DFT results

## cubic Ni$_3$MnS$_4$ (P-43m), point defect Se$_{\mathrm{S}}$, 1 out of 16
DFT-PBEsol results
substitutional energy: 0.41 eV

## hexagonal GaInS$_3$ (P6$_1$), point defect Ru$_{\mathrm{Ga}}$, 1 out of 6
DFT-HSE06 results
calculated E$_{LUMO}$ − E$_{HOMO}$: 0.000 eV

## monoclinic Tl$_3$SCl (C2/m), point defect In$_{\mathrm{Tl}}$ (next to 3 S), 1 out of 18
rMS-RPBEl results
remark: doubtful: it includes the strain energy of another functional's geometry
substitutional energy: 0.04 eV

## monoclinic CrSb$_3$Se$_6$S$_2$ (C2/m)
PBEsol+DMFT results
largest paramagnetic-state d-shell local moment at long times: 2.737 μ_B
largest unscreened (instantaneous) d-shell local moment: 3.082 μ_B

## cubic AlIrV$_6$ (Pm-3), point defect Ir$_{\mathrm{Al}}^{0}$, 32-atom supercell, referenced to the pure elements
MACE-MPA-0 (machine-learned potential) results
ΔE$_f$: -1.27 eV

## rhombohedral Al$_2$ScYN$_4$ (R3m)
r²SCAN+SOC results
volume per atom: 10.6 Å3/atom

## TaNbNi (Fddd), (010) surface, 8.4 Å film
DFT-PBEsol results
specific surface energy: 2.79 J m-2

## trigonal RhGe$_4$ (P3$_1$21), (10-10) surface plane, slab thickness = 14.3 Å
HISS results
mean density of states in a window of roughly ±0.2 eV centred on E$_F$: 0.229 states/eV per atom

## orthorhombic Fe$_3$N$_2$ (Pnma), (001) surface plane, slab thickness = 11.0 Å
DFT-HSE06 results
net spin moment: 1.80 μB per atom

## rhombohedral CrSiTe$_3$ (chromium silicon telluride) (R-3)
rev-vdW-DF2 results
calculated maximum gap around the Fermi energy: 0.411 eV
calculated E$_{LUMO}$ − E$_{HOMO}$: 0.411 eV
experiment: band gap 0.4 eV (layered rhombohedral R-3, single crystal, 300 K, UV-visible absorption)

## hexagonal Zr$_7$HfN$_8$ (P-6m2), point defect O$_{\mathrm{N}}$ (site 1 of 4), 12.5% O substitution
DFT-HSE06 results
mean density of states in a window of roughly ±0.4 eV centred on E$_F$: 0.222 states/eV per atom

## tetragonal MoCoSr$_2$O$_6$
DFT-r2SCAN results
reflectance (589 nm): 13.56 %
RI at 589 nm: 2.025
k at 589 nm: 0.469
RI at 193 nm: 1.758
k at 193 nm: 0.919